Computed values

crystal  symmetry  case  method  remark  result  observed
fluorite magnesium difluoride  Fm-3m  -  r2SCAN  -  calculated minimum direct band gap 8.074 eV  MgF2 (P42/mnm): band gap 12.4 eV (reflectance)
LaN3O6  R3m  -3.6% biaxial strain in the (0001) plane  PBEsol  -  mean atomic volume 12.6 A^3/atom  -
CuGeO2  P4/nmm  -  LDA  -  density of states within about 0.2 eV of the Fermi energy 0.321 states/eV per atom  -
cupric telluride  Fm-3m  -  MS2  -  density of states within about 0.2 eV of the Fermi energy 0.489 states/eV per atom; average Fermi velocity 9.668 10⁵ m/s  -
In4P3As  R3m  -  LDA  doubtful: the gap is so narrow that the bands may be crossed or inverted  calculated minimum direct band gap 0.074 eV  -
nickel monosilicide  Pmmn  -1.5% axial strain in the [001] direction  MS2  -  calculated energy gap 0.00 eV  unstrained NiSi (Pnma): band gap 0 eV (a metal, no gap)
TaMoS2Se2  P-6m2  -  PBE+D3(BJ)  -  lowest q = 0 optical phonon frequency ν_opt (minus sign if imaginary) 25.07 cm^-1  -
Si4CGe3  Amm2  -1.5% axial strain in the [100] direction  PBEsol  -  density of states within about 0.2 eV of the Fermi energy 0.133 states/eV per atom  -
rock-salt cadmium monosulfide  -  -  WC  -  mean atomic volume 19.6 A^3/atom  CdS (F-43m): volume 24.81 Å³/atom (diffraction)
niobium(IV) oxide  I41/a  -2.4% axial strain in the [001] direction  r2SCAN  -  mean atomic volume 11.6 A^3/atom  -
CrFeCo4Ge2  R-3m  +2% biaxial strain in the (0001) plane, other dimensions held  PET-OMat-S (machine-learned potential)  -  strain-induced change in total energy 12.26 meV per atom; average of the two in-plane principal stresses (tension taken as positive) 7.908 GPa  -
AlB2N2P  Imm2  (001) plane strained biaxially by -3.6%  PBEsol  -  density of states within about 0.2 eV of the Fermi energy 0.119 states/eV per atom; strain-induced change in total energy 36.68 meV per atom; average of the two in-plane principal stresses (tension taken as positive) -13.29 GPa  -
MoNbCN  C2  -  WC  -  density of states within about 0.2 eV of the Fermi energy 0.172 states/eV per atom  -
GaAl2F9  P-3m1  -  revPBE+D3(BJ)  doubtful  hole conductivity effective mass (directional harmonic mean) 2.429 m0  -
HgCdSe2  P-4m2  -  r2SCAN  -  ΔEf -0.51 eV per atom  -
AuAgS  Cmcm  (001) plane strained biaxially by -0.75%  PBEsol  -  unit-cell edge length a 4.428 Å; b-axis lattice constant 7.120 Å; unit-cell parameter c 7.543 Å; crystal density 9.410 g/cm3; ⟨dNN⟩ 2.382 Å; shortest Ag–neighbor distance in the first coordination shell 2.423 Å  unstrained AuAgS (petrovskaite): density 9.44 g/cm³ (X-ray density)
tavorite VPO4F  -  -  PBE+U  -  mean atomic volume 12.3 A^3/atom  -
HgCd3S3Se  P3m1  applied [1-100]–[11-20] shear of +1.2%  PBE  -  strain-induced change in total energy 0.190 meV per atom; shearing stress 0.186 GPa  -
Si5Ge3  P-43m  -2.25% axial strain in the [110] direction  PBE  -  strain-induced change in total energy 5.149 meV per atom; axial stress under uniaxial loading (tensile positive) -3.392 GPa  -
MnInO3  P63/mmc  -  PBEsol  not the ground state  unit-cell edge length a 3.366 Å; unit-cell parameter c 11.75 Å; crystal density 6.273 g/cm3; ⟨dNN⟩ 1.980 Å; shortest O–neighbor distance in the first coordination shell 1.922 Å; longest O–X distance (X = first-shell neighbor) 1.943 Å  -
Ti5NbHf2Si8  Pmm2  (010) plane strained biaxially by -2.4%  PBEsol  -  mean atomic volume 14.9 A^3/atom  -
CrCoBr4  Cmmm  -  PBEsol  -  unit-cell edge length a 8.325 Å; b-axis lattice constant 8.568 Å; unit-cell parameter c 3.785 Å; crystal density 5.296 g/cm3; ⟨dNN⟩ 2.521 Å; shortest Co–neighbor distance in the first coordination shell 2.501 Å  -
Ta2N2PBr  Pc  -  PBEsol  -  density of states within about 0.4 eV of the Fermi energy 0.383 states/eV per atom  -
GaInLu2O6  P-6m2  -  PBEsol  doubtful  ΔEf -2.66 eV per atom  -